{"compound": "1T-titanium ditelluride", "space_group": "P-3m1", "method": "r²SCAN", "a-axis lattice constant [Å]": 3.798, "c [Å]": 6.922, "experiment": "a = 3.778 Å (CdI2 type)"}
{"compound": "alpha-Bi2O2(SeO3)", "space_group": "Aem2", "method": "revPBE+D3", "remark": "of the electrons alone, at long wavelengths", "optical index n": 2.28, "optical birefringence": 0.132}
{"compound": "spinel ZnCr2Se4", "method": "optB86b-vdW", "magnetic moment [μB per atom]": 0.86, "experiment": "saturation moment per atom 0.8571 μB (spinel, 2 K, magnetisation)"}
{"compound": "calcium iodide", "space_group": "P-3m1", "method": "r²SCAN", "E_coh [eV atom⁻¹]": 3.40, "experiment": "cohesive energy 224.7 kcal/mol"}
{"compound": "zircon-type cerium vanadate", "method": "r²SCAN0", "formation energy from the elements [eV atom⁻¹]": -3.36}
{"compound": "cesium antimony bromide", "space_group": "P-3m1", "system": "structure from r2SCAN with the rVV10 vdW correction", "method": "QSGW", "computed energy gap [eV]": 3.77, "experiment": "band gap 2.36 eV (trigonal)"}
{"compound": "SrTa2O6", "space_group": "Pnma", "method": "optB88-vdW", "a-axis lattice constant [Å]": 11.101, "lattice parameter b [Å]": 7.667, "c [Å]": 5.636, "experiment": "a = 11.013, b = 7.632, c = 5.621 Å (diffraction, on the paper's own axes)"}
{"compound": "C1b MnNiSb", "method": "MS2", "magnetic moment [μB per atom]": 1.34, "experiment": "saturation moment per atom 1.33 μB (C1_b half-Heusler)"}
{"compound": "wurtzstannite copper cadmium germanium sulfide", "system": "using the r²SCAN-relaxed structure", "method": "mBJ", "computed energy gap [eV]": 1.22, "experiment": "band gap 2.05 eV (orthorhombic wurtzite-like, quoted from earlier experiment)"}
{"compound": "monoclinic violet tungsten oxide", "method": "r²SCAN+rVV10, corrected for spin-orbit coupling", "formation energy from the elements [eV atom⁻¹]": -2.31, "experiment": "formation enthalpy -2.13 eV/atom (monoclinic)"}
{"compound": "Ru2VGe", "space_group": "Fm-3m", "method": "vdW-DF2", "magnetic moment [μB per atom]": 0.25}
{"compound": "alpha-aluminum hydride", "method": "r²SCANh", "computed energy gap [eV]": 3.67, "experiment": "optical gap 3.72 eV (powder, UV-vis diffuse reflectance absorption edge)"}
{"compound": "rock-salt AgF", "space_group": "Fm-3m", "system": "on the r2SCAN structure", "method": "RPA", "E_coh [eV atom⁻¹]": 2.76, "experiment": "cohesive energy 135.5 kcal/mol (NaCl type)"}
{"compound": "thiospinel CuV2S4", "method": "rVV10", "formation energy from the elements [eV atom⁻¹]": -0.82}
{"compound": "lillianite Pb3Bi2S6", "method": "rVV10", "formation energy from the elements [eV atom⁻¹]": -0.52}
{"compound": "ferroelectric LiTaO3", "space_group": "R3c", "method": "vdW-DF3-opt2", "formation energy from the elements [eV atom⁻¹]": -2.90, "experiment": "formation enthalpy -1419.2 kJ/mol (hexagonal, 298 K)"}
{"compound": "nickel phosphorus trisulfide", "space_group": "C2/m", "method": "r²SCAN+rVV10", "a-axis lattice constant [Å]": 5.806, "lattice parameter b [Å]": 10.053, "c [Å]": 6.628, "interaxial angle β [°]": 106.88, "experiment": "a = 5.81 Å (on the paper's own axes)"}
{"compound": "LiCa3OsO6", "space_group": "R-3c", "method": "revPBE", "computed smallest valence-to-conduction band separation at the same k-point [eV]": 0.96}
{"compound": "CsErZnTe3", "space_group": "Cmcm", "method": "PBE0", "a-axis lattice constant [Å]": 4.401, "lattice parameter b [Å]": 17.194, "c [Å]": 11.626, "experiment": "a = 4.36, b = 16.706, c = 11.534 Å (153 K, diffraction, on the paper's own axes)"}
{"compound": "C15 ZrCr2", "method": "optB88-vdW", "formation energy from the elements [eV atom⁻¹]": -0.04}
{"compound": "K2B4O7", "space_group": "P-1", "method": "r²SCAN", "formation energy from the elements [eV atom⁻¹]": -2.56, "experiment": "K2B4O7 (phase not stated): formation enthalpy -796.9 kcal/mol (polycrystal, 298 K, solution calorimetry)"}
{"compound": "γ-Ni31Si12", "method": "rVV10", "magnetic moment [μB per atom]": 0.00}
{"compound": "beta-ferrous sulfate", "method": "GGA-PBEsol", "m_spin(Fe) [μB]": 3.28, "experiment": "FeSO4 (CrVO4 type, Cmcm): ordered moment 4.1 μB (for Fe)"}
{"compound": "zinc-blende manganese sulfide", "method": "rev-vdW-DF2", "formation energy from the elements [eV atom⁻¹]": -0.65, "experiment": "formation enthalpy -47.6 kcal/mol (β, sphalerite, 298 K)"}